Simulation summary

Rb₄Li₂BiSb (rubidium lithium bismuth antimonide) (#38) (-3% uniaxial strain parallel to [001]) was studied in hybrid DFT (HSE06), where its calculated smallest direct gap equals 1.206 eV, its energy relative to the unstrained cell equals 1.860 meV/atom and its uniaxial stress, positive in tension equals -0.483 GPa.
Within r2SCANh, GaAs (gallium arsenide) is found to have a calculated smallest direct gap of 1.557 eV. When GaAs (F-43m) is measured, the band gap is 1.42 eV (300 K).
AlNbO4 (P2/c) was studied in vdW-DF, where its calculated smallest direct gap equals 3.373 eV.
Within hybrid DFT (HSE06), BaZnOSe (#63) is found to have a calculated smallest direct gap of 3.015 eV.
Mg₂CdN₂ (magnesium cadmium nitride) (#12) (fixed Mg₂ZnN₂ cell) was studied in r2SCAN+rVV10, where its calculated smallest direct gap equals 1.466 eV.
Within hybrid DFT (HSE06), K₂CdSiSe₄ (#121) (fixed K₂CdSiTe₄ cell) is found to have a calculated smallest direct gap of 2.719 eV.
Within hybrid DFT (HSE06), dreyerite (BiVO₄) is found to have a calculated smallest direct gap of 3.862 eV.
Rb₂KNbO₄ (rubidium potassium niobium oxide) (#121) was studied in hybrid DFT (HSE06), where its calculated smallest direct gap equals 4.812 eV, its hole mass (harmonic mean over directions) equals 3.119 m_e, its shear modulus (Hill average) equals 9.68 GPa, its Young's modulus (Hill average) equals 26.27 GPa, its elastic constant C11 equals 38.99 GPa and its elastic constant C12 equals 22.76 GPa.
ZrSiO₄ (#216) (fixed TiSiO₄ cell) was studied in r2SCAN0, where its calculated smallest direct gap equals 7.540 eV.
zinc-blende GaN (F-43m) (-3% biaxial strain in the (110) plane) was studied in DFT (r2SCAN), where its calculated smallest direct gap equals 2.210 eV. Experiment gives unstrained GaN (zincblende, F-43m) a band gap of 3.23 eV (298 K).
CdInSbSe (#160) was studied in hybrid DFT (HSE06), where its calculated smallest direct gap equals 0.409 eV.
Within SG4, Ge₇Si₉ (#160) is found to have a calculated smallest direct gap of 0.716 eV.
InGa₂Al₃Sb₆ (indium gallium aluminum antimonide) (#156) was studied in EV93, where its calculated smallest direct gap equals 0.416 eV.
HfSn₃SSe₇ (#156) was studied in HSE06+D3(BJ), where its calculated smallest direct gap equals 1.608 eV.
Within r2SCAN0, CsInO₂ (cesium indium oxide) (#160) is found to have a calculated smallest direct gap of 4.680 eV.
Ga₃AlP₂Sb₂ (#25) was studied in hybrid DFT (HSE06), where its calculated smallest direct gap equals 0.944 eV, its hole mass (harmonic mean over directions) equals 0.169 m_e, its shear modulus (Hill average) equals 42.66 GPa, its Young's modulus (Hill average) equals 105.8 GPa, its Poisson's ratio (Hill average) equals 0.241 and its Vickers hardness (empirical estimate) equals 6.441 GPa.
Within hybrid DFT (HSE06), TeO₂ (#43) (+2% uniaxial strain parallel to [010]) is found to have a calculated smallest direct gap of 5.165 eV, an energy relative to the unstrained cell of 2.225 meV/atom and a uniaxial stress, positive in tension of 2.299 GPa. In the lab, unstrained TeO2 (alpha-TeO2 (paratellurite), P41212) shows a smallest direct gap of 3.79 eV (powder, diffuse reflectance spectroscopy).
Cd₃ZnSe₄ (cadmium zinc selenide) (#160) (pressure: 1 GPa) was studied in hybrid DFT (HSE06), where its calculated smallest direct gap equals 1.596 eV.
Within r2SCAN+SOC, In2Al2AsSb3 (P-4m2) (on the lattice of In2Al2PSb3) is found to have a calculated smallest direct gap of 0.642 eV.
Within TPSSh, Sr₃PCl₃ (#221) (fixed Ca₃PCl₃ cell) is found to have a calculated smallest direct gap of 1.766 eV.
Within HLE16, MgGa₂Se₄ (magnesium gallium selenide) (#121) is found to have a calculated smallest direct gap of 2.009 eV. In the lab, MgGa2Se4 (defect chalcopyrite-like, tetragonal, I-4) shows a band gap of 2.96 eV (powder, 300 K, UV-Vis-NIR diffuse reflectance).
Na₂H₂ClF₃ (#6) was studied in hybrid DFT (HSE06), where its calculated smallest direct gap equals 6.228 eV.
Within PBE0, ZrS₂ (zirconium sulfide) (#166) ((0001) biaxial strain, ε = +2%) is found to have a calculated smallest direct gap of 2.958 eV.
BaSrTe2 (R-3m) (+1.5% uniaxial strain along [11-20]) was studied in hybrid DFT (HSE06), where its calculated smallest direct gap equals 2.913 eV, its energy relative to the unstrained cell equals 1.102 meV/atom and its uniaxial stress, positive in tension equals 0.602 GPa.